When Li2BrCl (R-3m) is calculated with r2SCAN+D4, the magnetic moment is 0.0 μ_B/atom.
When YGa2 (P6/mmm) is calculated with DFT-r2SCAN, the lowest principal value of ρ_e-ph at 300 K from the r2SCAN functional is 23.10 micro-ohm cm, the resistivity ratio of the least conductive to the most conductive direction at the r2SCAN level is 2, the ρ_ph(77 K) from Ziman's formula with r2SCAN is 5.55 micro-ohm cm, the temperature coefficient of the phonon-limited resistivity at 300 K in r2SCAN is 0.35 % per K, the Drude relaxation time at 300 K (r2SCAN) is 7.7 fs and the plasma energy ħω_p (r2SCAN) is 4.78 eV.
When CaCoB4 (Cmmm) is calculated with DFT-PBEsol, the E_form is -0.4 eV per atom.
When CaTi2Al20 (Fd-3m) is calculated with DFT-r2SCAN, the mean atomic volume is 17 Å^3/atom.
We ran DFT-r2SCAN on TlC2O2 (C2/m) and found that its E_form is -0.7 eV per atom.
When Y4CI5 (C2/m) (wavelength: 633, thickness: 10) is calculated with r2SCAN+rVV10, the CIELAB yellow-blue coordinate b* is 10, the metric chroma (C*) is 11, the solar absorptance of a flat surface is 73 %, the visible light transmittance of a film 10 nm thick is 66 %, the width of the photon-energy range with indefinite permittivity is 0.48 eV and the difference in reflectivity between polarization directions at a wavelength of 633 nm is 12 points.
We ran DFT-HSE06 on SrGa2O4 (R-3m) and found that its mean atomic volume is 13 Å^3/atom. In experiments on SrGa2O4 (P21/c), the volume is 14.42 Å³/atom (diffraction).
We ran the Wannier-Mott model (on r2SCAN's masses and permittivity) on Hg2I3Cl (C2) and found that its exciton Bohr radius (Wannier-Mott model) is 15.3 Å and its Wannier-Mott exciton binding energy is 0.090 eV.
We ran an independent-particle absorption spectrum (r2SCAN+rVV10, shifted to HSE06's gap) on Cu2ZnSnS4 (Pmn21) and found that its birefringence at a wavelength of 589 nm is 0.263, its refractive index at 589 nm is 2.92 and its calculated optical absorption edge minus bandgap is 0.07 eV. In the lab, Cu2ZnSnS4 (I-4) shows a refractive index of 1.912 (at 193.7 nm, 300 K, spectroscopic ellipsometry).
When LiCaTl (P-6m2) is calculated with DFT-r2SCAN, the minimum plasma energy over polarizations is 3.33 eV, the solar absorptance of a flat surface is 36 %, the localised surface plasmon Q factor (−ε_1/ε_2) for 300 nm light is 0.38, the reflectance at 300 nm is 44 % and the visible light transmittance of a film 10 nm thick is 42 %.
When Ga2Se5 (P21) is calculated with r2SCAN+D4, the calculated E_g is 1.5 eV.
We ran r2SCAN+rVV10 on rock-salt InTe and found that its calculated E_g is 0.0 eV. Experiment gives InTe (I4/mcm) a band gap of 0.22 eV (polycrystal, optical absorption).
When BeTiO3 (Cmcm) is calculated with DFT-HSE06, the calculated minimum direct energy gap is 3.88 eV, the theoretical density is 3.68 g/cc and the energy relative to competing phases is 208 meV per atom.
When TiNb3CuGe (C2) is calculated with isotropic Eliashberg theory in PBEsol, the T_c (isotropic Migdal–Eliashberg) is 0.4 K.
We ran r2SCAN+rVV10, from the optical spectrum on NaCu2S2 (P-3m1) and found that its free-carrier plasma frequency ω_p is 2.87 eV.
We ran DFT-r2SCAN on Th3In (Pm-3m) and found that its magnetic moment is 0.0 μ_B/atom.